Simulation summary

When CoP2O6 (C2/c) is measured, the volume is 11.84 Å³/atom (diffraction). With r2SCAN+U, we obtain for CoP₂O₆ (space group C2/c) a volume of 11.9 Å³ per atom. Calculations on Cd₃Te₂S (space group P3m1) with r2SCAN+rVV10 yield an isochoric specific heat at 298 K of 0.231 J/(g K).